Task: estimate the DFT-PBEsol result for InBi (space group P63/mmc).
Answer: volume 30.0 Å³/atom
As measured, InBi (P4/nmm) has a volume of 29.88 Å³/atom (diffraction).

Q: What does HSE03 give for low cristobalite (SiO₂) (under biaxial strain of -1.5% in the (001) plane)?
A: The theoretical band gap is 7.18 eV.
In the lab, unstrained SiO2 (quartz, P3121) shows a band gap of 9.0 eV (approximate).

Task: estimate the PET-OMat-S (machine-learned potential) result for Ag₂CoSb (space group Fm-3m) (remark: not the ground state).
Answer: formation energy 0.44 eV/atom

Q: What does DFT-PBEsol give for Ag₃Cu₂Cl₅ (space group C2/m) ((010)-plane biaxial strain: -3%, cell clamped out of plane)?
A: The mean distance to the nearest neighbour is 2.374 Å, the shortest distance from Cl to its first shell of neighbours is 2.249 Å and the longest distance from Cl to its first shell of neighbours is 2.703 Å.

Task: estimate the MACE-MPA-0 (machine-learned potential) result for KYSn₂O₆ (space group P4/mmm).
Answer: formation energy -2.17 eV/atom

Task: estimate the DFT (LDA) result for Ni₃Fe₅ (space group Cmm2) (P = 12 GPa).
Answer: density of states within about 0.2 eV of the Fermi level 1.245 states/eV per atom, spin polarisation near the Fermi level 5.57 % and largest spin moment on one atom 2.153 μB

Q: What does PET-OMAD-S (machine-learned potential) give for SiGe (space group I-4m2) (-1.6% biaxial strain in the (001) plane)?
A: The volume is 20.9 Å³/atom.

Task: estimate the DFT-PBEsol result for TaNbN (space group P4/nmm) (under biaxial strain of -2% in the (110) plane).
Answer: strain normal to the (110) plane 1.401 %

Q: What does DFT-PBE give for HfZr₂Nb₂N₅ (space group R3m)?
A: The volume is 11.5 Å³/atom.

Q: What does GW (G0W0 from PBE) give for 3R-WS2 (space group R3m)?
A: The theoretical band gap is 1.30 eV.
When WS2 (R3m) is measured, the optical gap is 2.07 eV (3R).

Q: What does revTPSS give for CdSnZnO3 (space group Pmm2)?
A: The hole mass (harmonic mean over directions) is 0.933 m_e.

Q: What does PBE+D3(BJ) give for InGaS2 (space group R3m) (+2% biaxial strain in the (0001) plane)?
A: The lattice constant a is 3.797 Å, the lattice constant c is 23.31 Å, the density is 4.255 g/cm³, the mean distance to the nearest neighbour is 2.461 Å, the shortest distance from Ga to its first shell of neighbours is 2.407 Å and the longest distance from Ga to its first shell of neighbours is 2.629 Å.